DFT results

We ran DFT-PBEsol on MgMn6SnGe5 [P-6m2] and found that its net magnetic moment μ is 0.91 μB per atom.
We ran AM05 on Mn3CuAu2Sn2 [Amm2] and found that its net magnetic moment μ is 1.27 μB per atom.
We ran DFT (LDA) on Mn3NiTi2O8 [R-3m] (remark: not the ground state) and found that its net magnetic moment μ is 1.04 μB per atom.
We ran DFT-PBEsol on the CrFe4 (100) surface [C2/m] (film 5.7 angstroms in thickness) and found that its net magnetic moment μ is 1.79 μB per atom.
We ran DFT (LDA) on hexagonal close-packed Ni and found that its net magnetic moment μ is 0.58 μB per atom. Experiment gives Ni (fcc, Fm-3m) a saturation moment per atom of 0.6 μB.
When a sheet of VSn2PtS8 [P2] (1 layer) is calculated with PBE+D3(BJ), the net magnetic moment μ is 0.08 μB per atom.
When rutile-type CoF2 is calculated with PBE+U, the net magnetic moment μ is 1.00 μB per atom.
When TiMo3C4 [P-6m2] is calculated with DFT-PBEsol, the net magnetic moment μ is 0.09 μB per atom.
When the (100) surface of TiVO4 [Cmmm] (12.8 Å film) is calculated with r2SCAN+D3(BJ)-ATM, the net magnetic moment μ is 0.17 μB per atom.
When a (110) slab of MnNi2Si (around 8 Å in thickness) is calculated with DFT-PBE, the net magnetic moment μ is 1.02 μB per atom.
When the rutile VO2 (001) surface (film 7.0 angstroms in thickness) is calculated with vdW-DF-cx, the net magnetic moment μ is 0.20 μB per atom.
We ran BLYP on the Fe5Co (010) surface [Cmmm] (film 17.9 angstroms in thickness) and found that its net magnetic moment μ is 2.34 μB per atom.
When MnBi2Se2Te2 [R3m] is calculated with PBE+D3(BJ), the net magnetic moment μ is 0.71 μB per atom.
When Fe6CoPtPd2Ni2 [Cm] is calculated with DFT-PBEsol, the net magnetic moment μ is 1.66 μB per atom.
We ran optB88-vdW on Mn2Fe3 [Fmmm] and found that its net magnetic moment μ is 1.59 μB per atom.
We ran DFT-PBEsol on the L12 Fe3Pt (111) surface [Pm-3m] (film 4.2 angstroms in thickness) and found that its net magnetic moment μ is 2.23 μB per atom.
When KTiPBr [R3m] is calculated with DFT-PBEsol, the net magnetic moment μ is 0.25 μB per atom.
We ran vdW-DF-cx on Ti3Co2NiGe3 [Amm2] and found that its net magnetic moment μ is 0.00 μB per atom.
When LaNi4Pt [Cmmm] is calculated with DFT-PBEsol, the net magnetic moment μ is 0.20 μB per atom.
We ran DFT-PBE on CoCrSi2 [P2_1] and found that its net magnetic moment μ is 0.15 μB per atom.
When the bcc Fe (111) surface [Im-3m] (film 6.5 angstroms in thickness) is calculated with DFT-PBEsol, the net magnetic moment μ is 2.61 μB per atom.
When ordered EuHg0.5Cd0.5 [I4/mmm] is calculated with DFT-PBE, the net magnetic moment μ is 3.51 μB per atom.
When CoCl2 [P-3m1] is calculated with rev-vdW-DF2, the net magnetic moment μ is 1.00 μB per atom.
We ran DFT-PBE on Mn2NiAg [P4/mmm] and found that its net magnetic moment μ is 2.11 μB per atom.
When Hf2CoNi2PtSi4 [Cm] is calculated with DFT-r2SCAN, the net magnetic moment μ is 0.17 μB per atom.
When MnBi2S4 [R-3m] is calculated with WC, the net magnetic moment μ is 0.71 μB per atom.
We ran DFT-PBEsol on FeCo [R-3m] and found that its net magnetic moment μ is 2.21 μB per atom. Measurements on Fe0.5Co0.5 (Pm-3m) find a saturation moment per atom of 2.42 μB (magnetization).
We ran DFT-PBEsol on the Fe2InSb (100) surface [P2_1] (film 10.0 angstroms in thickness) and found that its net magnetic moment μ is 1.09 μB per atom.
We ran DFT-PBE on L12 FeNi3 [Pm-3m] and found that its net magnetic moment μ is 1.19 μB per atom. In experiments on it, the saturation moment per atom is 1.2 μB (Cu3Au type, ordered, approximate).
When EuZn2P2 [P-3m1] is calculated with DFT-PBEsol, the net magnetic moment μ is 1.40 μB per atom. When it is measured, the saturation moment per atom is 1.4 μB (trigonal anti-La2O3 (CaAl2Si2) type, single crystal, in a saturating field, magnetisation versus field).
We ran DFT-PBEsol on LiMnAs [P4/nmm] (remark: not the ground state) and found that its net magnetic moment μ is 0.52 μB per atom.
We ran BLYP on Fe4Co [I4/m] and found that its net magnetic moment μ is 2.36 μB per atom.